Simulation summary

We ran r2SCAN+rVV10 on TeBr2Cl2 (I-42m) and found that its mean atomic volume is 31.6 Å³/atom.
When Mg3Tl (Fm-3m) is calculated with PBEsol, the mean atomic volume is 22.8 Å³/atom.
When Sc2Sn7 (I-4m2) is calculated with PBEsol, the mean atomic volume is 24.4 Å³/atom.
When CsLi3Bi2 (P63/mmc) is calculated with BEEF-vdW, the mean atomic volume is 32.1 Å³/atom.
We ran r²SCAN on Li7BaZn (Pmm2) and found that its mean atomic volume is 24.7 Å³/atom.
When Pt3SbTe2 (P-3m1) is calculated with r2SCAN+rVV10, the mean atomic volume is 22.6 Å³/atom.
When Bi2Sn2Se5 (C2/m) is calculated with r2SCAN+rVV10, the mean atomic volume is 29.7 Å³/atom.
We ran PBEsol on Li3CaC2 (P4/mmm) and found that its mean atomic volume is 14.6 Å³/atom.
When Mg4Rh2ZnSn (P4/mmm) is calculated with r2SCAN+rVV10, the mean atomic volume is 16.6 Å³/atom.
We ran HSE06 on CsScO2 (P6_3/mmc) and found that its mean atomic volume is 16.0 Å³/atom.
We ran r²SCAN on Pd6Pt9P2 (R-3) (nonmagnetic calculation) and found that its mean atomic volume is 15.2 Å³/atom.
When lithium tetrahydroberyllate (Pmn2_1) is calculated with r²SCAN, the mean atomic volume is 9.3 Å³/atom. Measurements on Li2BeH4 (P21/c) find a volume of 8.76 Å³/atom (293 K, diffraction).
When HfTiTc (Cmcm) is calculated with r²SCAN, the mean atomic volume is 17.4 Å³/atom.
When CsHBrCl (Ima2) is calculated with r2SCAN+rVV10, the mean atomic volume is 31.4 Å³/atom.
We ran PBEsol on ScZrGe (P4/nmm) and found that its mean atomic volume is 19.4 Å³/atom.
When Sr3Ge2O3Te3 (R3m) is calculated with r2SCAN+rVV10, the mean atomic volume is 24.3 Å³/atom.